First-principles data

## InAl2GaAsP3 (Pm)
r²SCAN+D4 results
calculated Eg^dir: 1.538 eV

## Cd3Hg3SeTe5 (P3m1, #156)
HSE06 results
calculated Eg^dir: 0.202 eV

## Zn2MgP2 (P-3m1, #164)
r²SCAN50 results
calculated Eg^dir: 4.403 eV

## Sr2Ca2SbBiO (I4mm, #107), uniaxially strained by +2% along [001], zero transverse strain
HSE06 results
calculated Eg^dir: 1.555 eV

## Ga7P5As2 (R3m, #160)
PBEsol results
calculated Eg^dir: 1.068 eV

## PtZr2S6 (P-3m1, #164)
HSE06+D3 results
calculated Eg^dir: 2.020 eV

## ZnMg5O6 (Amm2, #38)
r²SCAN50 results
calculated Eg^dir: 7.985 eV

## magnesium boronitride (P4/mmm, #123)
HSE06 results
calculated Eg^dir: 1.582 eV

## GaAl3Sc4O12 (P-1, #2)
HSE06 results
calculated Eg^dir: 6.738 eV

## Ti2Pt2GePb (R3m)
rSCAN results
calculated Eg^dir: 1.209 eV

## Y2Sc3In2N7 (R3m)
r2SCAN results
calculated Eg^dir: 1.632 eV

## thallium arsenic selenide (R3m, #160)
HSE06 results
calculated Eg^dir: 1.434 eV
expt.: band gap 1.3 eV

## In3AlPAs3 (Pmm2)
PBEsol results
calculated Eg^dir: 0.265 eV

## AlGa4P2Sb3 (R3m, #160)
HSE06 results
remark: doubtful
calculated Eg^dir: 0.201 eV

## Cu2YGaSe4 (I-42m)
N12 results
calculated Eg^dir: 1.226 eV

## ordered Hg0.375Cd0.625S (R3m, #160)
HSE12s+SOC results
calculated Eg^dir: 1.343 eV

## ordered Ge0.5Si0.5C (R3m, #160), uniaxial strain ∥ [0001]: +0.5%
SCAN results
calculated Eg^dir: 2.405 eV

## CaSrI2Br2 (P-1, #2)
SCAN results
calculated Eg^dir: 4.002 eV

## Zn3Cd3Te5Se (Cm, #8), in the unit cell of Pb3Zn3Te5Se
SCAN0 results
calculated Eg^dir: 2.141 eV

## GaCd2AgS4 (Pmn2_1, #31)
HISS results
calculated Eg^dir: 2.801 eV
expt.: band gap 2.28 eV (single crystal, 297 K, optical absorption edge)

## Rb2AuCuSe2 (C2/m)
B1WC results
calculated Eg^dir: 2.522 eV

## zirconium trisulphide (P2_1/m, #11), uniaxially strained by +2.25% along [100], zero transverse strain
HSE06+D3(BJ) results
calculated Eg^dir: 2.003 eV
energy difference ΔE with respect to the unstrained lattice: 3.494 meV per atom
σ (uniaxial, tension positive): 2.575 GPa
expt.: unstrained ZrS3 (ZrSe3 type, P21/m): smallest direct gap 2.57 eV (single crystal, E perpendicular to b, optical absorption)

## Zn5S4Te (P3m1), -3% uniaxial strain along [1-100], other dimensions held
HSE12s results
calculated Eg^dir: 0.973 eV
energy difference ΔE with respect to the unstrained lattice: 7.091 meV per atom
σ (uniaxial, tension positive): -3.550 GPa

## CdMg4S2Se3 (R3m)
r2SCAN results
calculated Eg^dir: 2.671 eV